formula & symmetry & case & observed & theory & remark & mean atomic volume [Å^3/atom] \\
\hline
Ga3PAsSb & #156 & - & - & GGA-PBEsol & - & 23.7 \\
MoSi2 & #225 & - & MoSi2 (I4/mmm): volume 13.42 Å³/atom (diffraction) & PET-MAD-S 1.6 (machine-learned potential) & - & 16.7 \\
WMoO6 & #38 & - & - & PET-MAD-S 1.6 (machine-learned potential) & - & 14.1 \\
Hf3TaC4 & #123 & - & - & GGA-PBEsol & - & 11.9 \\
HfSiC2 & P3m1 & - & - & GGA-PBE & - & 13.3 \\
MoReS4 & #6 & under uniaxial strain of +1% in the [100] direction & - & PBE+D3(BJ) & - & 17.1 \\
ZrSi2C2Sn & #44 & - & - & MACE-MPA-0 (machine-learned potential) & - & 15.7 \\
PdO2 & I41/amd & -1.5% uniaxial strain along [001] & - & CHGNet 0.3.0 (machine-learned potential) & - & 13.0 \\
Ba2SrCaTi4O12 & #139 & (110)-plane biaxial strain: -1% & - & rigid-ion Morse (force field) & - & 12.1 \\
Pb2HgSTe2 & #156 & - & - & GGA-PBE & - & 40.6 \\
In2AlAsSb2 & #44 & at 3 gigapascals & - & r²SCAN & - & 29.2 \\
Ge3Si & #156 & - & - & LDA & - & 21.2 \\
Sr2ZrSnO6 & #38 & - & - & r²SCAN & doubtful & 13.8 \\
Mg2CdWO6 & #44 & - & - & LDA & - & 14.5 \\
Ge2CO6 & #5 & - & - & GGA-PBEsol & - & 11.1 \\
TaIrAl2 & #119 & under uniaxial strain of +1.2% in the [110] direction & - & GGA-PBEsol & - & 15.2 \\
tiemannite (HgSe) & - & - & volume 28.07 Å³/atom (diffraction) & PBEsol+D3(BJ) & - & 27.7 \\
ZrTiSi4 & #38 & at 8 gigapascals & - & GGA-PBEsol & - & 14.4 \\
TiSiO4 & Pmma & - & - & GGA-PBE & - & 20.8 \\
HTaO3 & #161 & - & - & GGA-PBE & - & 9.1 \\
Al2NP & #156 & - & - & r²SCAN & - & 14.9 \\
spinel ZnCr2O4 & - & - & volume 10.32 Å³/atom (298 K, diffraction) & MACE-MPA-0 (machine-learned potential) & not the ground state & 10.8 \\
Zr3Ge3Si6N16 & #1 & - & - & PET-OMat-S+D3(BJ) (machine-learned potential) & - & 12.4 \\
ScAlSb2 & #160 & - & - & GGA-PBE & - & 32.9 \\